DFT results

At the r2SCAN meta-GGA level, PbPtSe (No. 198) shows an average volume per atom of 22.2 Å^3/atom.

According to rev-vdW-DF2, InAsTe3 (P21/m) has an average volume per atom of 30.0 Å^3/atom.

At the r2SCAN meta-GGA level, Y5Si3N9 (No. 64) shows an average volume per atom of 12.6 Å^3/atom.

At the r2SCAN+rVV10 level, ordered AgAlTe0.5Se1.5 (No. 5) shows an average volume per atom of 25.7 Å^3/atom.

According to r2SCAN meta-GGA, Nd2Mn3CuGe4 (No. 115) has an average volume per atom of 18.6 Å^3/atom.

According to r2SCAN meta-GGA, CaZnSnS4 (No. 43) has an average volume per atom of 23.3 Å^3/atom.

At the r2SCAN meta-GGA level, Mn2Au5 (C2/m) shows an average volume per atom of 16.9 Å^3/atom. In the lab, it shows a volume of 16.67 Å³/atom (diffraction).

According to r2SCAN+rVV10, YbAuSn (No. 187) has an average volume per atom of 22.8 Å^3/atom. Experiment gives YbAuSn (Imm2) a volume of 23.23 Å³/atom (diffraction).

At the r2SCAN meta-GGA level, Na5BrCl4 (R-3m) shows an average volume per atom of 22.9 Å^3/atom.

According to r2SCAN meta-GGA, Mn6AgGeN2 (No. 123) has an average volume per atom of 13.0 Å^3/atom.

According to r2SCAN meta-GGA, Y2Mo4O15 (P21/c) has an average volume per atom of 15.9 Å^3/atom. Measurements on Y2Mo4O15 (P21/c) find a volume of 15.79 Å³/atom (293 K, diffraction).

At the r2SCAN meta-GGA level, Li2Sr2Ni15 (No. 166) shows an average volume per atom of 12.9 Å^3/atom.

According to rev-vdW-DF2, AlSe (R-3m) has an average volume per atom of 25.2 Å^3/atom.

According to r2SCAN+rVV10, CaNi4Zn (No. 187) has an average volume per atom of 13.7 Å^3/atom.

According to r2SCAN+rVV10, Na2Au3Zn (No. 166) has an average volume per atom of 18.9 Å^3/atom.

According to r2SCAN+rVV10, AuInBi (No. 166) has an average volume per atom of 25.9 Å^3/atom.

According to r2SCAN meta-GGA, MnNi4Al3 (Im-3m) has an average volume per atom of 11.8 Å^3/atom.

According to r2SCAN meta-GGA, Hf23TiN12 (No. 25) has an average volume per atom of 15.2 Å^3/atom.

According to r2SCAN-L, Hf4CN3 (No. 166) has an average volume per atom of 11.9 Å^3/atom.

According to r2SCAN meta-GGA, orthorhombic lanthanum dititanate (No. 36) has an average volume per atom of 12.7 Å^3/atom. In the lab, La2Ti2O7 (P21) shows a volume of 12.65 Å³/atom (diffraction).

According to r2SCAN+U+rVV10, CaMg3Cr8F48 (No. 2) has an average volume per atom of 12.1 Å^3/atom.

At the r2SCAN+rVV10 level, Ni5Sb (No. 139) (no spin) shows an average volume per atom of 12.6 Å^3/atom.

At the r2SCAN meta-GGA level, Na4AlHfSi2O8(PO4) (Cc) shows an average volume per atom of 12.1 Å^3/atom.

According to r2SCAN meta-GGA, Pd48CuP15 (No. 8) (no spin) has an average volume per atom of 14.7 Å^3/atom.

At the r2SCAN meta-GGA level, Mg7Ga (P-6m2) shows an average volume per atom of 21.4 Å^3/atom.

According to r2SCAN meta-GGA, ordered CuIn0.5Ga0.5Se2 (No. 82) has an average volume per atom of 23.1 Å^3/atom.

At the r2SCAN meta-GGA level, Fe5Ni7 (P4/mmm) shows an average volume per atom of 11.1 Å^3/atom.

According to r2SCAN meta-GGA, Ti5TaC5 (C2/m) has an average volume per atom of 11.2 Å^3/atom.

According to r2SCAN meta-GGA, Tl2Cu2GeTe4 (No. 42) has an average volume per atom of 28.2 Å^3/atom.

At the r2SCAN+rVV10 level, SnSb4Te7 (P-3m1) shows an average volume per atom of 32.6 Å^3/atom.

At the r2SCAN meta-GGA level, Fe8Co2Ge (No. 2) shows an average volume per atom of 11.7 Å^3/atom.

At the r2SCAN meta-GGA level, OsAl15C8 (No. 156) shows an average volume per atom of 13.0 Å^3/atom.